Simulation summary

1. La3 O6 Y1 (P3m1, No. 156), [1-100] axis strained uniaxially by -2%: PBE lattice constant a 3.841 Å, lattice constant c 12.28 Å, density 6.259 g/cm³, mean distance to the nearest neighbour 2.361 Å, shortest distance from La to its first shell of neighbours 2.325 Å, longest distance from La to its first shell of neighbours 2.720 Å
2. Au6 Pd1 Pt1 (P4/mmm, No. 123): PBE lattice constant a 4.113 Å, lattice constant c 8.162 Å, density 17.84 g/cm³, mean distance to the nearest neighbour 2.895 Å, shortest distance from Pt to its first shell of neighbours 2.900 Å, longest distance from Pt to its first shell of neighbours 2.908 Å
3. N5 Nb8 (Cmmm, No. 65): PBE lattice constant a 6.130 Å, lattice constant b 8.786 Å, lattice constant c 6.157 Å, density 8.146 g/cm³, mean distance to the nearest neighbour 2.176 Å
4. Ni7 O8 Zn1 (Amm2, No. 38): PBE+U lattice constant a 4.210 Å, lattice constant b 7.159 Å, lattice constant c 11.82 Å
5. Bi1 Ni2 Tm5 (I4/mcm, No. 140): PBE lattice constant a 7.560 Å, lattice constant c 13.46 Å
6. C1 N1 V1 W1 (R3m, No. 160), [0001] axis strained uniaxially by +1%: r2SCAN lattice constant a 3.021 Å, lattice constant c 14.97 Å, density 10.98 g/cm³, mean distance to the nearest neighbour 2.065 Å, shortest distance from W to its first shell of neighbours 2.146 Å, longest distance from W to its first shell of neighbours 2.169 Å
7. Fe2 In3 S8 Sc1 (R-3m, No. 166): PBE lattice constant a 7.551 Å, lattice constant c 18.25 Å, density 4.187 g/cm³, mean distance to the nearest neighbour 2.416 Å, shortest distance from S to its first shell of neighbours 2.326 Å, longest distance from S to its first shell of neighbours 2.664 Å
8. ScIn2GaO6 (P-6m2), at 8 GPa: PBE lattice constant a 3.381 Å, lattice constant c 12.19 Å, density 6.058 g/cm³, mean distance to the nearest neighbour 2.027 Å, shortest distance from In to its first shell of neighbours 2.198 Å, longest distance from In to its first shell of neighbours 2.215 Å
9. C49 titanium disilicide (Cmcm, No. 63), [010] axis strained uniaxially by +1%: PBE lattice constant a 3.540 Å, lattice constant b 13.69 Å, lattice constant c 3.574 Å, density 3.990 g/cm³, mean distance to the nearest neighbour 2.502 Å, shortest distance from Ti to its first shell of neighbours 2.590 Å [lab value: TiSi2 (Cmcm): a = 3.55, b = 13.49, c = 3.55 Å (film, X-ray diffraction, on the paper's own axes); unstrained TiSi2 (C49, Cmcm): density = 3.9 g/cm³]
10. ordered Cd0.8Zn0.2Te (Imm2, No. 44): r2SCAN lattice constant a 4.564 Å, lattice constant b 22.89 Å, lattice constant c 6.473 Å, density 5.662 g/cm³, mean distance to the nearest neighbour 2.763 Å, shortest distance from Te to its first shell of neighbours 2.651 Å
11. Mo1 S6 W2, ultrathin sheet, uniaxial strain of +2.4% in the sheet plane, transverse to the shortest primitive vector: PBEsol lattice constant a 3.128 Å, lattice constant b 16.72 Å, mean distance to the nearest neighbour 2.396 Å, height between the outermost atoms 3.113 Å, shortest distance from S to its first shell of neighbours 2.393 Å, longest distance from S to its first shell of neighbours 2.420 Å
12. MgCr2O4 (Cmc21): PBE lattice constant a 2.913 Å, lattice constant b 9.403 Å, lattice constant c 9.750 Å, density 4.783 g/cm³, mean distance to the nearest neighbour 1.992 Å [lab value: MgCr2O4 (Fd-3m): density = 4.39 g/cm³ (293 K)]
13. SC16 gallium(III) arsenide (Pa-3, No. 205), at p = 6 GPa: r2SCAN lattice constant a 6.791 Å, density 6.136 g/cm³, mean distance to the nearest neighbour 2.393 Å, shortest distance from As to its first shell of neighbours 2.393 Å, longest distance from As to its first shell of neighbours 2.444 Å, change in volume -7.214 % [lab value: GaAs (F-43m) at ambient pressure: density = 5.32 g/cm³ (semi-insulating)]
14. silver niobium oxide (Cmcm, No. 63), [001] axis strained uniaxially by +1%: PBEsol lattice constant a 7.729 Å, lattice constant b 7.798 Å, lattice constant c 7.923 Å, density 6.920 g/cm³, mean distance to the nearest neighbour 2.080 Å, shortest distance from Ag to its first shell of neighbours 2.357 Å [lab value: unstrained AgNbO3 (phase not stated): density = 6.8 g/cm³ (theoretical (X-ray) density)]
15. Cd4 Mg2 S3 Se3 (P3m1, No. 156), at p = 6 GPa: r2SCAN lattice constant a 4.081 Å, lattice constant c 19.97 Å, density 4.792 g/cm³, mean distance to the nearest neighbour 2.471 Å, shortest distance from S to its first shell of neighbours 2.372 Å, longest distance from S to its first shell of neighbours 2.488 Å
16. F4 Fe1 K1 Rb1 (P4/mmm, No. 123): PBE+U lattice constant a 4.270 Å, lattice constant c 13.46 Å
17. ordered Ta0.5Nb0.5VN2 (Pmm2, No. 25), +3% isotropic strain within the (001) plane: PBEsol lattice constant a 2.933 Å, lattice constant b 5.663 Å, lattice constant c 4.823 Å, density 8.949 g/cm³, mean distance to the nearest neighbour 2.145 Å, shortest distance from N to its first shell of neighbours 2.132 Å
18. CuPt-ordered InSb0.5As0.5 (R3m, No. 160), +1.2% isotropic strain within the (0001) plane: PBEsol lattice constant a 4.514 Å, lattice constant c 21.72 Å, density 5.542 g/cm³, mean distance to the nearest neighbour 2.697 Å, shortest distance from Sb to its first shell of neighbours 2.791 Å, longest distance from Sb to its first shell of neighbours 2.826 Å
19. D019 V3Sn, at p = 8 GPa: r2SCAN lattice constant a 5.525 Å, lattice constant c 4.445 Å, density 7.675 g/cm³, mean distance to the nearest neighbour 2.578 Å, shortest distance from Sn to its first shell of neighbours 2.766 Å, longest distance from Sn to its first shell of neighbours 2.821 Å [lab value: V3Sn (P63/mmc) at ambient pressure: a = 5.694, c = 4.555 Å (diffraction)]
20. barium antimonate (P-31m, No. 162), +1.2% isotropic strain within the (0001) plane: PBE lattice constant a 5.455 Å, lattice constant c 5.781 Å, density 5.315 g/cm³, mean distance to the nearest neighbour 2.115 Å, shortest distance from Ba to its first shell of neighbours 2.746 Å, longest distance from Ba to its first shell of neighbours 2.746 Å [lab value: unstrained BaSb2O6 (PbSb2O6 type, P-31m): a = 5.3, c = 5.75 Å]
21. silicon dioxide (P4_12_12, No. 92), at p = 4 GPa: PBEsol lattice constant a 4.740 Å, lattice constant c 6.431 Å, density 2.762 g/cm³ [lab value: SiO2 (amorphous, fused quartz fiber) at ambient pressure: density = 2.2 g/cm³; SiO2 (α-cristobalite, P41212) at ambient pressure: a = 4.957, c = 6.89 Å]
22. Mg5 O6 Zn1 (P2/m, No. 10): PBE lattice constant a 5.219 Å, lattice constant b 3.016 Å, lattice constant c 7.381 Å, density 4.043 g/cm³, mean distance to the nearest neighbour 2.121 Å, β of the conventional cell 90.02 °
23. Fe16 Ho6 Pd7 (Fm-3m, No. 225): PBE lattice constant a 12.35 Å
24. GeSi7 (R3): PBEsol lattice constant a 9.394 Å, lattice constant c 5.745 Å, density 3.054 g/cm³, mean distance to the nearest neighbour 2.350 Å
25. gallium(III) phosphide (R-3m, No. 166): LDA lattice constant a 3.798 Å, lattice constant c 18.91 Å, density 4.246 g/cm³, mean distance to the nearest neighbour 2.273 Å, shortest distance from Ga to its first shell of neighbours 2.349 Å, longest distance from Ga to its first shell of neighbours 2.420 Å [lab value: GaP (zincblende, F-43m): density = 4.136 g/cm³]
26. cubic Laves phase CaAl2, at p = 2 GPa: PBEsol lattice constant a 7.866 Å, density 2.567 g/cm³, mean distance to the nearest neighbour 2.941 Å, shortest distance from Al to its first shell of neighbours 2.781 Å, longest distance from Al to its first shell of neighbours 2.781 Å, change in volume -3.107 % [lab value: CaAl2 (C15 (Cu2Mg type), Fd-3m) at ambient pressure: a = 8.04 Å (diffraction); CaAl2 (Fd-3m) at ambient pressure: density = 2.405 g/cm³ (X-ray density)]
27. C1 Ge1 Si1 Sn1 (P3m1, No. 156): rev-vdW-DF2 lattice constant a 3.293 Å, lattice constant c 23.14 Å, density 5.306 g/cm³, mean distance to the nearest neighbour 2.216 Å
28. Cu1 In1 (P3m1, No. 156): PBEsol lattice constant a 3.109 Å, lattice constant c 8.575 Å, density 8.254 g/cm³, mean distance to the nearest neighbour 2.590 Å, shortest distance from Cu to another atom 2.449 Å
29. Au1 In1 S1 Se1 (R3m, No. 160): PBE+D3(BJ) lattice constant a 4.192 Å, lattice constant c 20.27 Å, density 6.830 g/cm³, mean distance to the nearest neighbour 2.496 Å
30. Li2 Pb1 Se4 Si1 (Pmm2, No. 25), at p = 2 GPa: PBEsol lattice constant a 3.714 Å, lattice constant b 5.440 Å, lattice constant c 7.928 Å, density 5.858 g/cm³, mean distance to the nearest neighbour 2.595 Å, mean distance from the Si site to its 6 nearest neighbours 2.610 Å
31. SrRuO3 (I4/mcm), +1% biaxial strain in the (001) plane: PBE lattice constant a 5.609 Å, lattice constant c 7.968 Å, density 6.270 g/cm³, mean distance to the nearest neighbour 2.118 Å, shortest distance from Ru to its first shell of neighbours 1.992 Å, longest distance from Ru to its first shell of neighbours 2.013 Å [lab value: unstrained SrRuO3 (orthorhombic, Pnma): density = 6.484 g/cm³]
32. LaYAl2O6 (I-42m), -4.5% uniaxial strain along [001]: PBEsol lattice constant a 5.342 Å, lattice constant c 7.206 Å, density 6.102 g/cm³, mean distance to the nearest neighbour 1.963 Å, shortest distance from Al to its first shell of neighbours 1.802 Å, longest distance from Al to its first shell of neighbours 1.923 Å